Computed values

Formula, Space group, Case, Functional, Remark, Theoretical smallest direct gap [eV], expt.
(111)-oriented antifluorite K2S surface, -, film thickness 8.5 Å, HSE06@PBE, -, 3.006, -
AlGaInP3, P3m1, -, WC, -, 0.922, -
CaMg2Bi2, P-3m1, "(0001) surface, 7.6 Å film", PW91, -, 0.711, -
(110)-oriented zincblende BiGa surface, F-43m, film thickness 9.0 Å, DFT-PBE, doubtful: the gap is so narrow that the bands may be crossed or inverted, 0.273, -
Ga3B2As4Sb, R3m, "(11-20) surface, 7.7 Å film", AM05, -, 1.055, -
In2PBr, Pmn21, "(100) surface, 6.2 Å film", HSE06@PBE, -, 0.645, -
(111)-oriented antifluorite Li2O surface, -, film thickness 7.9 Å, DFT-r2SCAN, -, 3.461, -
w-BN, -, -, HSE06@PBE, -, 9.991, "BN (hexagonal (h-BN), P63/mmc): smallest direct gap = 6.45 eV (film, doped, 300 K, photocurrent excitation spectroscopy)"
AlN, -, -, SCAN, -, 4.676, "band gap = 6.02 eV (wurtzite, 298 K)"
rock-salt PbTe, Fm-3m, "(110) surface, 9.1 Å film", DFT-PBE, -, 0.954, "bulk PbTe (rocksalt, Fm-3m): smallest direct gap = 0.32 eV (300 K, direct)"
(010)-oriented BiSb3S2Te4 surface, Cm, film thickness 4.2 Å, HSE03, -, 1.554, -
(110)-oriented 3C-SiC surface, -, 10.8 Å layer with hydrogen surface passivation, HSE06@PBE, -, 2.860, "bulk SiC (3C, F-43m): smallest direct gap = 6.0 eV (298 K)"
Zn3S2Se, Imm2, -, HSE06@PBE, -, 2.930, -
SiO2, -, "(0001) film, about 7 Å thick, with S for the outermost O", HSE06@PBE, -, 4.081, -
Sc2Te3, R-3m, "two-dimensional (2D) nanosheet, 3 layers thick", DFT-r2SCAN, -, 1.272, -
ordered In0.25Ga0.75Se, Cm, -, HSE06@PBE, -, 1.217, -
brucite MgH2O2, -, -, PBE0@PBE, -, 7.284, -
In2AlP2As, P3m1, "(11-20) surface, 8.3 Å film", revTPSS, -, 1.544, -
ZrHf2Se6, C2/m, -, PBE+D3(BJ), -, 0.451, -
(11-20)-oriented SnSi2 surface, P3m1, 8.3 Å layer with hydrogen surface passivation, DFT-HSE06, -, 1.822, -
GeTiO3, R-3, -, DFT (LDA), -, 1.431, -
α-SnSe, Pnma, "sheet, 2 layers", DFT-HSE06, -, 1.481, "bulk SnSe (orthorhombic (GeS-type, Pnma)): smallest direct gap = 1.07 eV (single crystal, 20 K, photoreflectance)"
Sb4SeSTe4, Pm, "two-dimensional (2D) nanosheet, 2 layers thick", DFT-HSE06, -, 0.781, -
PbSb2O6, P-31m, -, HSE06@PBE, -, 3.534, -
(11-20)-oriented ordered Mg0.5Zn0.5O surface, P-6m2, film thickness 7.0 Å, HSE06@PBE, -, 4.080, "Mg0.5Zn0.5O (alloy, P63mc): band gap = 4.5 eV (film)"
Na6SiTe, P-6m2, "(11-20) surface, 10.6 Å film", DFT-PBE, doubtful: the gap is so narrow that the bands may be crossed or inverted, 0.181, -
(100)-oriented AlPO4 surface, I-4, film thickness 5.1 Å, HSE06@PBE, -, 7.311, -
(110)-oriented chalcopyrite MgSiN2 surface, -, film thickness 9.8 Å, PBE+D3(BJ), -, 2.849, "MgSiN2 (Pna21): smallest direct gap = 6.35 eV (film, optical transmittance)"
SiGe3, R3m, "(11-20) surface, 4.0 Å film, hydrogen-capped", DFT-PBE, -, 2.093, -
(100)-oriented monoclinic AlGaO3 surface, -, film thickness 17.7 Å, HSE06@PBE, -, 4.764, "AlGaO3 (alloy, R-3c): band gap = 6.45 eV (film, XPS energy-loss onset)"
(11-20)-oriented LaLi3CSe surface, P3m1, film thickness 4.0 Å, DFT-PBEsol, -, 0.638, -
(001)-oriented scheelite-type WPbO4 surface, I41/a, film thickness 12.3 Å, HSE06@PBE, -, 4.741, bulk WPbO4 (I41/a): band gap = 4.7 eV (thermoluminescence and photocurrent)